Calculated properties

We ran DFT-PBE on Tm3NiGe3 (No. 15) and found that its formation energy per atom is -0.80 eV/atom.
When Cr2ClF5 (I41md) is calculated with r2SCAN+U, the maximum local moment m_max is 2.40 μ_B, the magnetization is 0.00 T and the energy of the lowest non-ferromagnetic order relative to the ferromagnetic state is -11 meV per magnetic atom.
We ran DFT-PBEsol on Y3Fe2Al3O12 garnet (compare: mixture) and found that its PBEsol equilibrium volume is 11.21 A^3/atom, its E_f (PBEsol) is -2.838 eV/atom and its largest magnetic moment on any atom in GGA-PBEsol is 3.81 μ_B.
We ran r2SCAN+U on Li2FeO3 (No. 12) and found that its maximum local moment m_max is 3.28 μ_B, its magnetization is 0.00 T and its energy of the lowest non-ferromagnetic order relative to the ferromagnetic state is -57 meV per magnetic atom.
When Ba2AlUO6 (No. 225) is calculated with DFT-HSE06, the calculated smallest direct gap is 4.19 eV and the crystal density is 7.63 g/cm3.
When CaH2 (calcium hydride) (No. 225) is calculated with r2SCAN+rVV10, the net magnetization is 0.00 μ_B/atom.
We ran DFT-r2SCAN on Li2MgCl4 (Imma) and found that its G-modulus is 14.4 GPa and its Young modulus is 38 GPa.
We ran DFT-PBE on MnRhP (No. 189) and found that its net magnetization is 1.04 μ_B/atom. Experimentally, MnRhP (P-62m) has a saturation moment per atom of 1 μB (4.2 K, magnetization).
We ran DFT-PBE on Nb3Rh (No. 223) and found that its crystal density is 9.20 g/cm3, its energy above the convex hull of competing phases is -71 meV atom⁻¹, its cohesive energy is 6.96 eV/atom and its N(EF) is 0.70 per eV per atom.
When KMo3Te3 (No. 176) is calculated with DFT-r2SCAN, the net magnetization is 0.00 μ_B/atom.
We ran DFT-r2SCAN on TlAgO2 (No. 166) and found that its crystal density is 8.78 g/cm3, its cohesive energy is 3.21 eV/atom and its N(EF) is 0.126 per eV per atom.
We ran DFT-HSE06 on NaPS3 (No. 4) and found that its net magnetization is 0.00 μ_B/atom.
When Nd(OH)3·H2O (No. 11) is calculated with r2SCAN+rVV10 (remark: 4f levels left out), the calculated energy band gap is 5.17 eV.
When Na3GaGeO5 (P21/c) is calculated with r2SCANh, the volume is 13.4 A^3/atom.
When inverse spinel manganese cobaltite (No. 74) is calculated with r2SCAN+U, the calculated energy band gap is 0.36 eV.
We ran DFT-HSE06 on RbCdClF2 (No. 99) and found that its formation energy per atom is -2.22 eV/atom.